{"formula": "PdAuAg6", "sg": "P4/mmm", "xc": "LAK", "density of electronic states g(E) within roughly 0.2 eV on either side of the Fermi level [states/eV per atom]": 0.231}
{"formula": "AlAs6B5", "sg": "No. 189", "xc": "GFN1-xTB (tight binding)", "remark": "doubtful: the gap is so narrow that the bands may be inverted", "electron effective mass m* [m_0]": 0.45}
{"formula": "cuprite-type Ag2O", "case": "biaxially strained by +0.8% in the (001) plane", "experimental value": "unstrained Ag2O (Pn-3m): volume = 17.98 Å³/atom (diffraction)", "xc": "DFT-PBEsol", "V/N [A^3/atom]": 17.3}
{"formula": "BaO6SrTi2", "sg": "No. 123", "xc": "r2SCAN+D3(BJ)", "remark": "doubtful", "hole effective mass (harmonic mean over directions) [m_0]": 1.191}
{"formula": "α-O3Rh2", "experimental value": "a = 5.11, c = 13.82 Å (corundum type), density = 8.2 g/cm³ (rhombohedral)", "xc": "DFT-PBE", "a-axis length [Å]": 5.184, "length of lattice vector c [Å]": 14.04, "density ρ [g/cm^3]": 7.738, "mean nearest-neighbor separation [Å]": 2.053, "d_min(O–first shell) [Å]": 2.053, "maximum distance from O to its first-shell neighbors [Å]": 2.087}
{"formula": "scheelite O4SrW", "case": "biaxially strained by -4.5% in the (001) plane", "xc": "PET-OMAD-S (machine-learned potential)", "E(ε) − E(0) [meV atom⁻¹]": 30.09, "average in-plane normal stress (+ tensile, − compressive) [GPa]": -7.919}
{"formula": "Ge4Si3Ta", "sg": "No. 38", "xc": "GFN1-xTB (tight binding)", "V/N [A^3/atom]": 22.7}
{"formula": "AlSb2Tl", "sg": "No. 115", "xc": "DFT-PBEsol", "remark": "doubtful", "Hill shear modulus [GPa]": 17.39, "polycrystalline Young's modulus (Hill) [GPa]": 46.10, "elastic tensor component C11 [GPa]": 60.96, "elastic tensor component C12 [GPa]": 38.02, "elastic tensor component C13 [GPa]": 34.22, "elastic tensor component C33 [GPa]": 61.39}
{"formula": "Mg3O8Zn5", "sg": "No. 38", "xc": "DFT-PBE", "theoretical lowest direct bandgap [eV]": 1.689}
{"formula": "AlGaN2", "sg": "No. 6", "xc": "DFT-PBEsol", "a-axis length [Å]": 5.067, "unit cell dimension b [Å]": 2.925, "length of lattice vector c [Å]": 7.168, "density ρ [g/cm^3]": 5.848, "mean nearest-neighbor separation [Å]": 2.051, "conventional unit cell angle β [deg]": 90.00}
{"formula": "RuIr", "sg": "P4/mmm", "case": "on the lattice of NbIr", "xc": "DFT-PBEsol", "mean nearest-neighbor separation [Å]": 2.785, "average distance from the Ru site to its 12 nearest neighbors [Å]": 2.803}
{"formula": "KMgSb", "sg": "No. 129", "experimental value": "a = 4.812, c = 8.202 Å", "xc": "DFT-r2SCAN", "density ρ [g/cm^3]": 3.207, "mean nearest-neighbor separation [Å]": 3.157, "a-axis length [Å]": 4.821, "length of lattice vector c [Å]": 8.251, "average distance from the Sb site to its 4 nearest neighbors [Å]": 2.919}
{"formula": "GeSi4C5", "sg": "R3m", "xc": "GFN1-xTB (tight binding)", "remark": "without LO-TO splitting", "top zone-centre optical mode [cm-1]": 768}
{"formula": "L10 NiFe", "sg": "P4/mmm", "case": "at 15 GPa", "xc": "EAM (force field)", "lowest q = 0 optical phonon frequency ν_opt (minus sign if imaginary) [cm-1]": 420.4}
{"formula": "Al3P2Sb", "sg": "No. 156", "case": "lattice parameters set to Ga3P2Sb values", "xc": "PET-OMat-S (machine-learned potential)", "remark": "without LO-TO splitting", "top zone-centre optical mode [cm-1]": 416}
{"formula": "tetragonal PbTiO3", "sg": "P4mm", "case": "+3% uniaxial strain along [001], other dimensions held", "xc": "GLLB-SC", "hole effective mass (harmonic mean over directions) [m_0]": 0.640}